compound; symmetry; case; method; result; experimental value
LiGdMgN2; P3m1; -; HSE06; computed band gap 2.6 eV; -
ordered Ta0.8Nb0.2C; P63/mmc; hydrogen interstitial; r²SCAN; "binding energy (BE) of one additional H atom -1.00 eV; effective volume of one added hydrogen atom 2.1 Å³; change in total cell magnetisation on addition of one hydrogen atom 0.00 μ_B"; -
Au6In5GeSe12; P1; -; r²SCAN; B_0 21 GPa; -
sodium holmium iridium germanide Na2Ho3Ir4Ge10; P4/mbm; -; r²SCAN; "crystal density 9.22 g/cm³; formation energy with respect to competing phases 64 meV per atom; density of states at the Fermi energy 0.27 per eV per atom"; -
Mo2N3; P63/mcm; no spin; r2SCAN+rVV10; "crystal density 7.31 g/cm³; atomization energy per atom 5.84 eV atom⁻¹; density of states at the Fermi energy 0.045 per eV per atom"; -
Ni3(HNO3)2(NO3)6; P21/c; -; r2SCAN+U+rVV10; E_exf 11.6 meV Å⁻²; -
SnSO4; Pnma; -; r2SCAN+rVV10; volume per atom 14 Å³/atom; volume = 13.87 Å³/atom (diffraction)
rubidium thallium titanium oxide RbTlTi2O5; Cm; aluminum substituting for titanium; r2SCAN, against HSE06's band edges; "defect acceptor level above the valence band edge 1.28 eV; deepest defect level measured from the nearest band edge 1.28 eV"; -